Computed values

crystal, space group, case, functional, remark, result, lab value
monoclinic CuAgGe₂N₂O₂, No. 6, -, PBEsol+D3, -, computed E_gap 0.85 eV, -
tetragonal TiCu₅Sb, No. 123, -, LAK, -, mean atomic volume 15.9 Å³/atom, -
CaLaPdAg, F-43m, -, DFT-r2SCAN, -, mean atomic volume 24.7 Å³/atom, -
tetragonal RuPt₃, No. 123, -, DFT-PBEsol, -, bulk resistivity at room temperature 9.5 μΩ·cm, -
tetragonal ordered TiPtNiIn₀.₅Al₀.₅, No. 115, at 9 GPa, DFT-r2SCAN, -, lowest q = 0 optical phonon frequency ν_opt (minus sign if imaginary) 78.03 cm^-1, -
orthorhombic CaYZn₂Ga₄, No. 38, on the lattice of CaYAu2Ga4, DFT-PBEsol, -, computed E_gap 0.00 eV, -
orthorhombic LaNiO₃, No. 74, -, DFT-r2SCAN, -, formation enthalpy -2.45 eV per atom, -
SnPbGe2CSi3, Pm, -, DFT (LDA), -, formation enthalpy 0.39 eV per atom, -
Y2C, P-3m1, -, SOGGA, -, density of electronic states g(E) within roughly 0.2 eV on either side of the Fermi level 0.968 states/eV per atom; average Fermi velocity 2.422 10⁵ m/s; energy per atom referenced to the R3̄m structure 22.31 meV/atom, -
hexagonal La₂PtPdP₂, No. 187, -, WC, -, density of electronic states g(E) within roughly 0.2 eV on either side of the Fermi level 0.352 states/eV per atom, -
Ta4RuCo, I422, -, DFT-PBEsol, -, bulk modulus 238 GPa, -
monoclinic In₂Si₂O₇, No. 14, -, r2SCAN+D3(BJ), doubtful: it includes the strain energy of another functional's geometry, formation enthalpy -2.55 eV per atom, -
zinc-blende AlAs, F-43m, -1.5% uniaxial strain along [110], DFT-HSE06, -, computed lowest direct band-gap energy E_dir 2.847 eV, "unstrained AlAs (zincblende, F-43m): smallest direct gap = 3.14 eV (300 K, transmission)"
wurtzite CdS, -, +1.5% biaxial strain in the (11-20) plane, DFT (LDA), -, mean atomic volume 24.4 Å³/atom, unstrained CdS (P63mc): volume = 25.12 Å³/atom (diffraction)
B11 TiAu, P4/nmm, +1.12% shear strain between [110] and [001], PET-OMat-S (machine-learned potential), -, lowest q = 0 optical phonon frequency ν_opt (minus sign if imaginary) 94.35 cm^-1, -
rhombohedral Ta₂NbV₃, No. 166, -, r2SCAN-L, -, formation enthalpy -0.04 eV per atom, -
hexagonal BaMg₂Ag₃, No. 191, -, DFT-HSE06, -, computed E_gap 0.00 eV, -
orthorhombic AgAuCuVTe₄, No. 16, -, DFT-HSE06, -, computed E_gap 1.09 eV, -
tetragonal YTa₂Ge₂, No. 139, -, DFT-PBEsol, without LO-TO splitting, maximum zone-center phonon frequency (no LO-TO splitting) 286 cm^-1, -
orthorhombic ordered KLi₂P₀.₅Sb₀.₅, No. 25, -, PBEsol+D3(BJ), -, hole eff. mass (directional harmonic avg.) 0.380 m_e, -
rhombohedral Ga, No. 166, -, DFT-PBEsol, -, mean atomic volume 21.5 Å³/atom, "Ga (Cmcm): volume = 18.68 Å³/atom (257 K, diffraction)"
V5Pd, Cmmm, -, DFT-HSE06, -, mean atomic volume 13.2 Å³/atom, -
tetragonal LaAuZn₂Ga, No. 119, -, DFT-PBEsol, without LO-TO splitting, maximum zone-center phonon frequency (no LO-TO splitting) 223 cm^-1, -
tetragonal K₂CaCdSb₂, No. 115, -, DFT-r2SCAN, -, formation enthalpy -0.79 eV per atom, -
orthorhombic ordered LaTa₀.₅Nb₁.₅Rh₂, No. 21, -, BLYP, doubtful: it includes the strain energy of another functional's geometry, formation enthalpy -0.47 eV per atom, -
tetragonal NaYW₂O₈, No. 82, -, SCAN, doubtful: it includes the strain energy of another functional's geometry, formation enthalpy -2.76 eV per atom, -
rhombohedral YIr₂Zn, No. 160, -, DFT-r2SCAN, -, density of electronic states g(E) within roughly 0.2 eV on either side of the Fermi level 0.541 states/eV per atom; average Fermi velocity 4.031 10⁵ m/s, -
tetragonal SrMo₂Si₂C, No. 123, -, PET-OMAD-S (machine-learned potential), -, lowest q = 0 optical phonon frequency ν_opt (minus sign if imaginary) 145.3 cm^-1, -
trigonal SbSeBr, No. 156, -, HSE06+D3(BJ), -, computed lowest direct band-gap energy E_dir 1.285 eV, -
tiemannite (HgSe), -, -0.5% uniaxial strain along [111], DFT-PBEsol, without LO-TO splitting, maximum zone-center phonon frequency (no LO-TO splitting) 126 cm^-1, unstrained HgSe (F-43m): highest zone-centre phonon = 132 cm⁻¹ (far-infrared reflectivity)
orthorhombic In₂S, No. 63, -, PET-OMat-S (machine-learned potential), -, lowest q = 0 optical phonon frequency ν_opt (minus sign if imaginary) 26.26 cm^-1, -
MgZn2P2, P-3m1, -, DD-RSH-CAM+SOC, -, computed lowest direct band-gap energy E_dir 2.236 eV, -